Calculated properties

Q: What does ensemble Monte Carlo (on r2SCAN's valleys corrected by HSE06) give for trigonal HfLi2N2 in P-3m1?
A: The Monte Carlo electron mobility along the field is 68 cm²/(V s), the average electron energy at 100 kV/cm is 0.045 eV, the average electron velocity over the first 50 nm at 100 kV/cm is 0.49 10⁷ cm/s and the electron drift velocity at 100 kV/cm is 0.51 10⁷ cm/s.

Q: What does HSE06 give for tetragonal Ba2ClInO3 in P4/nmm?
A: The calculated E_gap is 3.4 eV.

Task: estimate the r2SCAN, with independent particles result for orthorhombic IrMn2 in Cmcm.
Answer: film extinction coefficient at 193 nm 2.08, film refractive index at 193 nm 1.08 and thickness needed to block 193 nm light to OD 3 54 nm

Q: What does r2SCAN give for tetragonal CeGe2Ru2 in I4/mmm?
A: The E_f is -0.7 eV per atom.

Q: What does a thermal average over PBEsol's bands (fitted to HSE06's) give for wurtzite zinc monosulfide?
A: The n-type conductivity effective mass from HSE06 bands is 0.208 mₑ.

Q: What does r2SCAN give for orthorhombic IrTa6W5 in Immm?
A: The mean atomic volume is 17 Å³/atom.

Task: estimate the r2SCAN's bands fitted to HSE06's (with spin-orbit coupling) result for rhombohedral magnesium zirconium trioxide (MgZrO3) in R-3 (temperature: 900, bands: hse06, carriers: holes, doping: 19).
Answer: SOC-included HSE06 gap of the input bands 6.22 eV

Q: What does r2SCAN give for a (101) slab of orthorhombic BaGe2Ru2 in Fddd?
A: The specific surface energy is 1.2 J m⁻².

Q: What does HSE06 give for orthorhombic germanium(II) selenide?
A: The calculated E_gap is 1.4 eV.
Experiment gives it a band gap of 1.2 eV (optical).

Task: estimate the r2SCAN+U with independent particles and HSE06's gap, at long wavelengths result for monoclinic O9Sr2V3 in Cc (gap: HSE06, wavelength: 270, thickness: 500).
Answer: static refractive index in the independent-particle approximation 2.02 and IPA birefringence Δn(0) in the static limit 0.036

Task: estimate the vdW-DF3-opt2 result for rhombohedral gallium monotelluride (GaTe) in R3m.
Answer: E_f -0.3 eV per atom
Measurements on GaTe (C2/m) find a formation enthalpy of -78 kJ/mol, or -0.40421 eV/atom (298 K, calorimetry).

Q: What does phonons alone in r2SCAN, at 300 K give for rhombohedral CsGa7 in R-3m?
A: The electronic mean free path ℓ at T = 300 K from r²SCAN, with any spin–orbit coupling correction included is 10.0 nm and the ρ_ph(300 K) from r2SCAN with any SOC correction is 100.45 μΩ cm.

Task: estimate the r2SCAN result for the (111) surface of Mg3SnO in Pm-3m.
Answer: specific surface energy 0.8 J m⁻²

Task: estimate the PBEsol result for a (310) slab of orthorhombic AuSi in Cmcm.
Answer: specific surface energy 0.7 J m⁻²

Task: estimate the r2SCAN result for a (103) slab of trirutile zinc tantalate.
Answer: specific surface energy 1.2 J m⁻²

Task: estimate the G0W0 from r2SCAN result for monoclinic BiO6Sr2Tm in P2_1/c (start: r²SCAN) (remark: 4f levels left out).
Answer: min. E_g^dir (G0W0, r2SCAN start) 4.77 eV and energy difference between the lowest direct and fundamental quasiparticle gaps (G₀W₀, r²SCAN starting point) 0.17 eV